Simulation summary

cubic barium metatitanate by rigid-ion Morse (force field) → Voigt–Reuss–Hill shear modulus 87.75 GPa, Young's modulus (Voigt–Reuss–Hill average) 223.2 GPa, elastic constant C11 227.4 GPa, elastic constant C12 130.5 GPa, elastic constant C44 130.5 GPa, ν_VRH 0.272; vs experimental value: Young's modulus = 120 GPa (cubic, ceramic, above Tc), C11 = 214 GPa (cubic), C12 = 140 GPa (cubic), C44 = 108 GPa (cubic, single crystal, paraelectric phase); BaTiO3 (P4mm): Poisson's ratio = 0.3 (ceramic, poled, 5.55 g/cm3); BaTiO3 (tetragonal, P4mm): shear modulus = 67 GPa (polycrystal, 293 K, isotropic average from single-crystal data)
Al4NPAs2 (Cm, no. 8), (001) biaxial strain, ε = +1.5% by r²SCAN → E(ε) − E(0) 4.002 meV per atom, ⟨σ_∥⟩ (tension positive) 2.318 GPa
Cu5Mn (P2/m, no. 10), +1.5% [001] uniaxial strain by PBE → volume per atom 12.4 A^3/atom
w-BN (P63mc), -2.25% biaxial strain in the (0001) plane, other dimensions held by B3PW91 → calculated VBM–CBM gap 6.83 eV; vs experimental value: unstrained BN (phase not stated): band gap = 6.0 eV (indirect)
Ge2Sc2Te5 (P-3m1, no. 164), 0% unlike-species pairs, P-3m1 ordering by LDA (remark: doubtful: it includes the strain energy of another functional's geometry) → E_f -0.62 eV per atom
B1 lead monosulfide, strained +3.6% in shear between [001] and [110] by PBE → E(ε) − E(0) 2.203 meV per atom, τ_shear 0.722 GPa
zirconium(III) nitride (ZrN) (P-6m2, no. 187) by PET-OMat-S (machine-learned potential) → volume per atom 12.4 A^3/atom; vs experimental value: ZrN (Fm-3m): volume = 11.99 Å³/atom (diffraction)
lead diselenite (PbSe2O5) (P21/c, no. 14) by r2SCAN+rVV10 (remark: doubtful) → conduction-band effective mass 1.66 m_e
zinc tin nitride (ZnSnN2) (P-6m2, no. 187) by r2SCAN+D3(BJ) → E_f 0.70 eV per atom
HfSTe, 2D sheet by PBE → lowest ω_opt(Γ) (< 0 if imaginary) 76.87 cm⁻¹
chromium(III) tantalate (CrTaO4) (Pmn21, no. 31) by HSEsol → maximum local spin moment 2.368 μB
GeSi7 (Cm, no. 8) by PBEsol → shortest Si–neighbor distance in the first coordination shell 2.344 Å, largest Si–ligand distance in the first coordination shell 2.398 Å
octalithium plumbate (Li8PbO6) (R-3, no. 148), strained +6.75% in shear between [1-100] and [0001] by GLLB-SC (remark: doubtful) → directionally averaged hole effective mass (harmonic mean) 2.523 m_e
rhombohedral graphite (carbon), initially C2/m by LDA (remark: doubtful: it includes the strain energy of another functional's geometry) → total-energy difference E − E_R-3m 0.01 meV per atom
AgLi2As (Cmcm, no. 63), lattice fixed to that of Li2AgSb by PBE → mean NN distance 2.696 Å, mean bond length between the As site and its 10 nearest neighbours 2.943 Å
Zr2SrBaO6 (Pmm2, no. 25) by rigid-ion Morse (force field) (remark: doubtful) → volume per atom 14.6 A^3/atom
AuAgO (P4/mmm, no. 123), external pressure of 2.5 GPa by PBE+D3(BJ) → electronic density of states near the Fermi level (within about 0.2 eV) 0.232 states/eV per atom, ⟨v_F⟩ 7.754 10⁵ m/s
MoTi4W3Si8 (Pm, no. 6) by r²SCAN → volume per atom 14.3 A^3/atom
molybdenum monophosphide (MoP) (P-6m2, no. 187), -0.8% [0001] uniaxial strain by LDA → avg. transverse strain ε_T 0.267 %
VZrS2Se2 (Pm, no. 6), uniaxial strain ∥ [001]: +2%, transverse dimensions constant by LDA → electronic density of states near the Fermi level (within about 0.2 eV) 0.597 states/eV per atom, spin polarization P close to the Fermi level 54.57 %, maximum local spin moment 0.869 μB
wolframite-type scandium orthotantalate (P2/c, no. 13) by PBEsol → calculated direct band gap 4.079 eV
rhombohedral elemental antimony (R-3m, no. 166), (0001) biaxial strain, ε_∥ = +3.6%, ε_⊥ = 0 by PBE → mean NN distance 3.004 Å, shortest Sb–neighbor distance in the first coordination shell 3.004 Å, largest Sb–ligand distance in the first coordination shell 3.004 Å
NiPdSi2 (P21, no. 4) by PBEsol → electronic density of states near the Fermi level (within about 0.2 eV) 0.321 states/eV per atom
2H delafossite copper indium oxide by PBE → volume per atom 14.2 A^3/atom; vs experimental value: CuInO2 (R-3m): volume = 13.60 Å³/atom (diffraction)
niobium monophosphide (NbP) (P-6m2, no. 187), lattice fixed to that of MoP by r²SCAN → electronic density of states near the Fermi level (within about 0.2 eV) 0.233 states/eV per atom, ⟨v_F⟩ 3.956 10⁵ m/s
Pb4FeMn (I422, no. 97) by PBEsol → magnetic moment per atom 0.91 μB per atom
AuCu2In3 (P-3m1) by PBE → electronic density of states near the Fermi level (within about 0.4 eV) 0.432 states/eV per atom
TiHfSr2O6 (Fm-3m, no. 225), (001) biaxial strain, ε = +2.4% by PBEsol → conduction-band effective mass 0.64 m_e
Cu2TaYSi4 (P4mm, no. 99), (110) biaxial strain, ε = +0.8% by MACE-MPA-0 (machine-learned potential) → E(ε) − E(0) 1.679 meV per atom, ⟨σ_∥⟩ (tension positive) 2.088 GPa
antifluorite dipotassium hexabromoplatinate, strained +3.6% in shear between [110] and [001] by r²SCAN → mean NN distance 2.734 Å, shortest Pt–neighbor distance in the first coordination shell 2.483 Å, largest Pt–ligand distance in the first coordination shell 2.484 Å
Al6WTi (P4/mmm, no. 123), (001) biaxial strain, ε = -2.4% by PET-OMAD-S (machine-learned potential) (remark: without LO-TO splitting) → ω_max(Γ) 401 cm⁻¹
Ca2ZrTiO6 (I4/m) by BLYP → calculated VBM–CBM gap 2.83 eV